With r²SCAN, we obtain for ordered Sn0.5Ge0.5 (space group Cm) (+1% isotropic strain within the (001) plane) a N(E) within ~0.2 eV of EF of 0.405 states/eV per atom.
Calculations on ordered Sn0.5Ge0.5Te (space group Cm) with r²SCAN yield a total-energy difference E − E(ordered C2/m) of -23.57 meV/atom.
With GGA-PBEsol, we obtain for the tantalum niobium oxide TaNbO5 (space group Pm) (+1% isotropic strain within the (001) plane) (remark: doubtful) a mh* (harmonic average over directions) of 2.175 m_e.
Calculations on the zirconium tantalum carbide ZrTa3C4 (space group C2/m) (+0.5% isotropic strain within the (001) plane) with r²SCAN yield an a of 10.15 Å, a b lattice parameter of 4.548 Å, a lattice parameter c of 9.050 Å, a density ρ of 12.16 g cm⁻³, an avg. NN distance rNN of 2.241 Å and a smallest first-neighbour distance of carbon of 2.220 Å.
With MACE-MPA-0+D3(BJ) (machine-learned potential), we obtain for cubic K2SnBr6 (space group Fm-3m) (+1.5% biaxial strain in the (001) plane) an energy relative to the unstrained structure of 0.644 meV/atom and a ⟨σ∥⟩ (tension positive) of 0.215 GPa.
Calculations on Ti5Ga4 (space group P63/mcm) (+2% uniaxial strain along [0001]) with r²SCAN yield an atomic volume of 16.1 Å³ per atom. In experiments on unstrained Ti5Ga4 (P63/mcm), the volume is 16.21 Å³/atom (diffraction).
Calculations on ordered MoS1.25Se0.75 (space group P3m1) with PBE+D3(BJ) yield an average electron effective mass of 0.77 m_e.
With PET-OMat-S (machine-learned potential), we obtain for the Mn-Pt-Ni compound MnPt2Ni9 (space group P4/mmm) a Voigt–Reuss–Hill shear modulus of 86.47 GPa, a Young's modulus (Voigt–Reuss–Hill average) of 225.4 GPa, an elastic constant C11 of 263.4 GPa, an elastic constant C12 of 157.5 GPa, an elastic constant C13 of 154.4 GPa and an elastic constant C33 of 260.4 GPa.
Calculations on zinc-blende InP (space group F-43m) (+0.75% uniaxial strain along [110]) with DFT-LDA yield a mh* (harmonic average over directions) of 0.112 m_e, an energy relative to the unstrained structure of 0.305 meV/atom and a σ (uniaxial, tension positive) of 0.691 GPa. Measurements on unstrained InP (F-43m) find a hole mass of 0.64 m_e (density-of-states).
Calculations on In4GaSb5 (space group Cm) (+2.4% biaxial strain in the (001) plane) with GGA-PBE yield an a of 15.72 Å, a b lattice parameter of 4.758 Å, a lattice parameter c of 11.31 Å, a density ρ of 5.228 g cm⁻³, an avg. NN distance rNN of 2.826 Å and a smallest first-neighbour distance of indium of 2.878 Å.
With r²SCAN, we obtain for CGePb2 (space group P3m1) a lowest optical phonon frequency at Γ (imaginary shown as negative) of 32.65 cm⁻¹.
Calculations on Fe (space group I4/mmm) with PET-OMat-S (machine-learned potential) (remark: doubtful) yield an atomic volume of 10.3 Å³ per atom. When Fe (Im-3m) is measured, the volume is 11.84 Å³/atom (diffraction).
With GGA-PBE, we obtain for CeTi2Ga2Sb (space group P4mm) (at 1 GPa) an atomic volume of 21.3 Å³ per atom.
With LDA (VWN), we obtain for orthorhombic Ca2Si (space group Pnma) (uniaxially strained by -1% along [010]) a calculated electronic band gap of 0.19 eV. Experiment gives unstrained Ca2Si (Pnma) a band gap of 0.9 eV (298 K, from conductivity slope or optical absorption edge, not stated which).
Calculations on Al2NP (space group R3m) ((0001)-plane biaxial strain: +2%, cell clamped out of plane) with PET-OMat-S+D3(BJ) (machine-learned potential) yield a lowest optical phonon frequency at Γ (imaginary shown as negative) of 150.6 cm⁻¹.
Calculations on a two-dimensional (2D) nanosheet of BrFeNiP (uniaxial strain of -0.8% in the sheet plane, transverse to the shortest primitive vector) with GGA-PBEsol yield a lowest optical phonon frequency at Γ (imaginary shown as negative) of 84.33 cm⁻¹.